DFT results

TiPdCoGa (space group F-43m); MACE-MPA-0 (machine-learned potential); ΔEf -0.5 eV atom⁻¹
TiPdCuIn (space group F-43m); AM05; ΔEf -0.4 eV atom⁻¹
In4PAsSb2 (space group R3m); rev-vdW-DF2 (remark: doubtful: it includes the strain energy of another functional's geometry); ΔEf -0.1 eV atom⁻¹
Cu2GeS3 (space group Cmc21); PET-MAD-S 1.6 (machine-learned potential); ΔEf -0.4 eV atom⁻¹; vs observed: Cu2GeS3 (Cc): formation enthalpy = -213.7 kJ/mol (298 K, EMF with Cu4RbCl3I2 solid electrolyte)
CaRh3SnGe (space group P-6m2); DFT (PBEsol); ΔEf -0.6 eV atom⁻¹
dinickel germanide (Ni2Ge) (space group Pmmn); DFT (PBEsol); ΔEf -0.3 eV atom⁻¹; vs observed: Ni2Ge (Pnma): formation enthalpy = -110.1 kJ/mol
Zr4VWN6 (space group C2/m); r2SCAN+rVV10 (remark: not the ground state); ΔEf -1.6 eV atom⁻¹
Ba2P (space group Fm-3m); DFT (LDA); ΔEf -0.9 eV atom⁻¹